| crystal | space group | system | experiment | functional | remark | result |
|---|---|---|---|---|---|---|
| Hf2ZrC2N | P-3m1 | (11-20) face, 6.5 Å thick film | - | GGA-PBEsol | - | average DOS within approximately ±0.2 eV of the Fermi level 0.472 states/eV per atom |
| Sr3AsSb | Pmmn | - | - | optB88-vdW | - | volume per atom 35.2 Å^3/atom |
| CdTe | P42/mnm | (110) surface, 8.4 Å film | - | r²SCAN | - | surface energy 0.83 J/m^2 |
| Hf2Te3 | R-3 | neutral nitrogen in an interstitial position, 30-atom cell, Te-rich growth conditions | - | GGA-PBEsol | - | formation energy E_f -0.37 eV |
| LaAg3Zn2 | P6_3/mmc | - | - | GGA-PBEsol | - | average DOS within approximately ±0.4 eV of the Fermi level 0.479 states/eV per atom; VRH shear modulus G 21.12 GPa; E_VRH 58.23 GPa; second-order elastic constant C11 127.5 GPa; second-order elastic constant C12 85.35 GPa; second-order elastic constant C13 57.44 GPa |
| CaCu2S2 | P-3m1 | substitutional oxygen on the sulfur site, 1 of 18 replaced | - | r²SCAN | - | a-axis length 3.902 angstrom; cell parameter along the c axis 6.530 angstrom; ⟨dNN⟩ (dopant site, 4-fold coordination) 2.446 angstrom; per-atom volume change ΔV/V0 0.766 % |
| YZn12 | C2/m | substitutional magnesium on the zinc site (site 3 of 3), 1 of 24 replaced | - | DFT-LDA | - | average DOS within approximately ±0.4 eV of the Fermi level 0.233 states/eV per atom |
| KCrO2 (potassium chromite) | C2/m | - | - | revM11 | - | calculated maximum bandgap in the neighbourhood of the Fermi energy 10.81 eV; calculated E_LUMO − E_HOMO 10.81 eV; largest atomic spin magnetic moment 2.943 μB |
| Rb2PdCl3I | Amm2 | - | - | r²SCAN | - | ΔHf -1.53 eV atom⁻¹ |
| Rh7In3 | P-1 | neutral indium vacancy (next to 12 Rh), supercell of 30 atoms | - | r²SCAN | - | average DOS within approximately ±0.4 eV of the Fermi level 1.100 states/eV per atom |
| Li2BaMg2Si2 | R-3m | substitutional cadmium on the lithium site, 1 of 14 replaced | - | BLYP | - | average DOS within approximately ±0.4 eV of the Fermi level 0.160 states/eV per atom |
| BaSn2Ge2 | I4/mmm | (1 0 0) face, 7.4 Å thick film | - | GGA-PBEsol | doubtful | average DOS within approximately ±0.2 eV of the Fermi level 0.488 states/eV per atom |
| Pt3AuZn4 | P4/mmm | (1 1 0) face, 10.1 Å thick film | - | HSE | - | vacuum work function 4.63 eV |
| CaCo2Si2N | I4/mmm | (1 0 0) face, 3.7 Å thick film | - | GGA-PBEsol | - | vacuum work function 4.15 eV |
| Sc3RhAl3Si2 | P-62m | - | - | HSE | - | calculated electronic band gap 0.00 eV |
| ScCoBN | P4/nmm | - | - | r²SCAN | - | ΔHf -1.18 eV atom⁻¹ |
| ordered LaCr2Si1.5Ge0.5C | I4mm | - | - | GGA-PBEsol | - | volume per atom 14.3 Å^3/atom |
| InGa3Al2As6 | P1 | neutral aluminum vacancy, 36-atom cell, chemical potentials of the pure elements | - | GGA-PBEsol | - | formation energy E_f 3.62 eV |
| Pt2Cu3 | P4/mmm | - | - | GGA-PBEsol | - | second-order elastic constant C33 219.4 GPa; second-order elastic constant C44 113.1 GPa; Hill-averaged Poisson ratio 0.357 |
| SrPdIn | P-62m | - | - | r2SCAN+D3(BJ)-ATM | - | ΔHf -0.70 eV atom⁻¹ |
| Ti3Al7 | C2/m | (1 1 0) face, 15.0 Å thick film | - | MACE-MPA-0 (machine-learned potential) | - | surface energy 1.69 J/m^2 |
| CaZnPH | P63mc | - | - | BLYP | - | calculated smallest direct gap 2.030 eV |
| LuB2C | Pbam | - | a = 6.743 Å (single-crystal and powder X-ray diffraction, on the paper's own axes) | r²SCAN | - | a-axis length 6.665 angstrom; lattice parameter b 6.770 angstrom; cell parameter along the c axis 3.574 angstrom |
| Ba8Bi5Se | I-4 | neutral Bi vacancy (site 1 of 2), 28-atom cell | - | r²SCAN | - | average outward relaxation of the first-neighbor shell around the defect 0.134 angstrom; max. displacement of host atoms 0.195 angstrom |